Simulation summary

- AsCoSc2 (Amm2, No. 38), (010)-plane biaxial strain: -2.4%: mBEEF density of states within about 0.2 eV of the Fermi level 0.767 states/eV per atom, mean Fermi velocity 2.398 10⁵ m/s
- GeRh (F-43m, No. 216): r²SCAN+rVV10 density of states within about 0.2 eV of the Fermi level 0.371 states/eV per atom, mean Fermi velocity 8.831 10⁵ m/s
- S6Sn2V (R-3, No. 148): HSE06+D3(BJ) (remark: doubtful: a missing or small moment may come from starting with too little spin, or none) density of states within about 0.2 eV of the Fermi level 0.247 states/eV per atom
- Al2CdFeRh4 (P4/mmm, No. 123): GGA-PBEsol density of states within about 0.2 eV of the Fermi level 0.234 states/eV per atom, spin polarisation near the Fermi level -13.76 %, shear modulus (Hill average) 91.30 GPa, Young's modulus (Hill average) 238.3 GPa, elastic constant C11 334.2 GPa, elastic constant C12 120.7 GPa
- Mg2ScTa2 (I4/mmm, No. 139): DFT-LDA density of states within about 0.2 eV of the Fermi level 0.768 states/eV per atom
- SmPt2Zn2 (P4/mmm): PBEsol+SOC density of states within about 0.2 eV of the Fermi level 2.197 states/eV per atom, largest spin moment on one atom 5.338 μB, largest orbital moment on one atom, in size 2.331 μB
- Ni4Ta3 (I4/mmm, No. 139): HSE density of states within about 0.2 eV of the Fermi level 0.356 states/eV per atom
- ordered Cd2PdGa0.5Al0.5 (P-6m2, No. 187), +2.4% (0001) biaxial strain, out-of-plane dimension fixed: r²SCAN density of states within about 0.2 eV of the Fermi level 0.234 states/eV per atom, mean in-plane stress, positive in tension 5.264 GPa
- FeVO4 (Cmmm): BLYP (remark: doubtful) density of states within about 0.2 eV of the Fermi level 0.737 states/eV per atom, spin polarisation near the Fermi level -68.39 %, largest spin moment on one atom 1.459 μB; vs experiment: FeVO4 (P-1): ordered moment = 4.51 μB (for Fe, the largest of three sites, along the ellipse's major axis, at 2 K, by neutron diffraction)
- Ti8Pt (I4/mmm): r²SCAN density of states within about 0.2 eV of the Fermi level 1.689 states/eV per atom
- C5CrNbSi3 (P3m1, No. 156): GGA-PBEsol density of states within about 0.2 eV of the Fermi level 0.339 states/eV per atom, spin polarisation near the Fermi level 19.52 %, largest spin moment on one atom 1.392 μB
- Al4Cu2Pt (C2/m, No. 12): HSE (remark: doubtful: the k-mesh, or the interpolation on it, may be too coarse) density of states within about 0.2 eV of the Fermi level 0.287 states/eV per atom
- ordered LaNiSn0.5Si0.5As (P4mm, No. 99), (001)-plane biaxial strain: +1%: r²SCAN+SOC density of states within about 0.2 eV of the Fermi level 0.577 states/eV per atom
- PdRh5Ti2 (I4/mmm, No. 139): r²SCAN density of states within about 0.2 eV of the Fermi level 0.758 states/eV per atom
- Cu2Sn2Y (P4/nmm, No. 129), (001)-plane biaxial strain: +2%: r²SCAN (remark: doubtful) density of states within about 0.2 eV of the Fermi level 0.299 states/eV per atom, energy relative to the unstrained cell 6.178 meV/atom
- Ag2Co2In3Sb3 (P3m1, No. 156), at 8 gigapascals: HSE12s density of states within about 0.2 eV of the Fermi level 0.314 states/eV per atom
- ordered W0.5Mo0.5Co3 (P-6m2, No. 187): LAK (remark: doubtful) density of states within about 0.2 eV of the Fermi level 0.398 states/eV per atom, spin polarisation near the Fermi level 17.58 %, largest spin moment on one atom 1.139 μB
- CoIr4Ta3 (P4/mmm, No. 123), in the unit cell of Ta3Ir4Al: SOGGA density of states within about 0.2 eV of the Fermi level 0.923 states/eV per atom, spin polarisation near the Fermi level -17.17 %, largest spin moment on one atom 1.889 μB
- CsCrO2 (Fd-3m): PBEsol+SOC density of states within about 0.2 eV of the Fermi level 0.477 states/eV per atom, largest spin moment on one atom 2.725 μB, largest orbital moment on one atom, in size 0.032 μB
- AcAuO6Te (P312, No. 149), in the unit cell of AcCuTeO6: GGA-PBEsol (remark: doubtful: a missing or small moment may come from starting with too little spin, or none) density of states within about 0.2 eV of the Fermi level 0.897 states/eV per atom
- AlFe6Ga2 (C2/m, No. 12): HSEsol density of states within about 0.2 eV of the Fermi level 0.229 states/eV per atom, spin polarisation near the Fermi level -17.75 %, largest spin moment on one atom 2.910 μB
- AgF6Pt (R-3, No. 148), ε_[1-100] = +3%, uniaxial: GGA-PBEsol density of states within about 0.2 eV of the Fermi level 0.975 states/eV per atom, energy relative to the unstrained cell 0.262 meV/atom, uniaxial stress, positive in tension 0.539 GPa
- Mo4Nb2Ti3 (P-3m1, No. 164): HISS density of states within about 0.2 eV of the Fermi level 0.745 states/eV per atom
- AgAl4 (R-3m, No. 166): optB88-vdW density of states within about 0.2 eV of the Fermi level 0.322 states/eV per atom